Calculated properties

formula, space group, system, theory, remark, result, observed
SrSbS₄, P1̄, -, r²SCANh, -, calculated smallest direct gap 1.833 eV, -
RbKPb2As2, P3m1, -, LDA+SOC, -, calculated smallest direct gap 0.312 eV, -
PbSrCu₂Lu₂Se₆, Amm2, -, MS-PBEl, -, calculated smallest direct gap 1.595 eV, -
cinnabar cadmium(II) telluride, -, +1.2% shear deformation between [112̄0] and [0001], DFT-HSE06, doubtful, calculated smallest direct gap 0.922 eV; median energy of the optical transitions 4.067 eV, unstrained CdTe (F-43m): band gap = 1.5 eV (bulk)
ordered In₀.₂₅Ga₀.₇₅P₀.₅Sb₀.₅, Cmm2, -, B3PW91, -, calculated smallest direct gap 0.794 eV, -
Pt₂MoSe₅Te, Cm, uniaxially strained by -0.75% along [010], LAK, -, calculated smallest direct gap 0.286 eV, -
chalcopyrite silver aluminum diselenide, -, -, HSE12, -, calculated smallest direct gap 2.598 eV; hole mass (harmonic mean over directions) 0.494 m_e, band gap = 2.55 eV (chalcopyrite)
lithium aluminum diselenide, I4̄2d, -, DFT-HSE06, -, calculated smallest direct gap 3.998 eV, "LiAlSe2 (Pna21): band gap = 3.6 eV (powder, optical band gap)"
Ba₃AsClBr₂, P4/mmm, at the lattice parameters of Sr₃AsClBr₂, DFT (LDA), -, calculated smallest direct gap 0.199 eV, -
magnesium metatitanate, P4mm, -, r²SCAN+rVV10, -, calculated smallest direct gap 3.627 eV, MgTiO3 (R-3): band gap = 3.7 eV (298 K)
Ba3CdO4, Amm2, -, DFT-HSE06, -, calculated smallest direct gap 1.564 eV; median energy of the optical transitions 9.107 eV, -
TiCu₂Se₂Te, Imm2, ε_biax = -1.5% in the (001) plane, DFT-PBEsol, -, calculated smallest direct gap 0.331 eV, -
Zn₃Be₂Te₅, R3m, -, DFT-HSE06, -, calculated smallest direct gap 2.801 eV, "Zn3Be2Te5 (alloy, F-43m): smallest direct gap = 2.97 eV (film, doped, 295 K, optical absorption edge)"
zinc molybdenum oxide, C2/c, -, vdW-DF3-opt2, -, calculated smallest direct gap 2.813 eV, "ZnMoO4 (P2/c): band gap = 3.17 eV (powder, diffuse reflectance)"
BiScSr₂O₆, Fm3̄m, -, TM, -, calculated smallest direct gap 2.371 eV, -
C₆H₈N₁₀O₁₀, P1̄, ε_biax = -1.6% in the (010) plane, TASK, -, calculated smallest direct gap 2.984 eV, -